First-principles data

Formula & Symmetry & Case & Functional & Remark & Result & experiment \\
\hline
YGa$_{2}$ & No. 191 & - & MACE-MPA-0 (machine-learned potential) & - & volume 21.2 Å³/atom & volume = 21.10 Å³/atom (diffraction) \\
Ir$_{2}$Ag$_{2}$AlAs & No. 99 & - & PET-MAD-S 1.6 (machine-learned potential) & - & elastic constant C11 186.8 GPa; elastic constant C12 111.8 GPa; elastic constant C13 78.96 GPa; elastic constant C33 207.3 GPa; elastic constant C44 -11.24 GPa & - \\
K$_{2}$TaBiO$_{6}$ & No. 225 & - & GW (G0W0 from PBEsol) & - & calculated band gap 1.87 eV & - \\
MnFePd$_{3}$Pt$_{3}$ & No. 38 & - & r2SCAN meta-GGA & - & net moment 1.17 μB/atom & - \\
hexagonal Al1 Bi1 Mg14 & P$\bar{6}$m2 & - & GGA-PBE & - & lattice constant a 6.432 Å; lattice constant c 10.22 Å; density 2.612 g/cm³; mean distance to the nearest neighbour 3.112 Å & - \\
ZrPtS$_{4}$ & - & atomically thin sheet, uniaxial strain of +1% in the sheet plane, transverse to the shortest primitive vector & GGA-PBEsol & - & lattice constant a 3.582 Å; lattice constant b 5.874 Å; mean distance to the nearest neighbour 2.434 Å; height between the outermost atoms 2.981 Å; shortest distance from Zr to its first shell of neighbours 2.547 Å; longest distance from Zr to its first shell of neighbours 2.561 Å & - \\
Si$_{3}$Se$_{2}$O$_{4}$ & No. 5 & - & GGA-PBE & - & mean electron mass 0.45 m_e & - \\
AlCNi$_{3}$ & No. 221 & - & GGA-PBE & - & volume 10.7 Å³/atom & - \\
alpha-Si3N4 & P31c & -0.75% biaxial strain in the (0001) plane & HSE06@PBE & - & calculated band gap 6.28 eV & unstrained Si3N4 (P31c): optical gap = 5.6 eV (powder, diffuse reflectance edge) \\
Co$_{3}$RuSi$_{4}$ & No. 146 & - & GGA-PBE & - & volume 11.6 Å³/atom & - \\
Li$_{2}$TaNbO$_{6}$ & No. 146 & (0001) in-plane biaxial strain of +2% & GGA-PBE & - & strain normal to the (0001) plane -0.471 % & - \\
Zn$_{8}$S$_{5}$Se$_{3}$ & No. 156 & +2% strain along [1$\bar{1}$00], no Poisson relaxation & Stillinger-Weber (force field) & - & energy relative to the unstrained cell 3.212 meV/atom; uniaxial stress, positive in tension 2.442 GPa & - \\
In3AgSn & Cm & - & GGA-PBEsol & - & energy of formation 0.02 eV/atom & - \\
CdCl$_{2}$ & - & atomically thin sheet & GGA-PBEsol & - & energy of formation -1.15 eV/atom & - \\
ScPb$_{2}$TaO$_{6}$ & No. 38 & - & GGA-PBE & - & calculated band gap 2.81 eV & - \\
CdZnTe$_{2}$ & No. 156 & +1.5% strain along [11$\bar{2}$0], no Poisson relaxation & bond-order (force field) & without LO-TO splitting & top optical phonon 222 cm-1 & - \\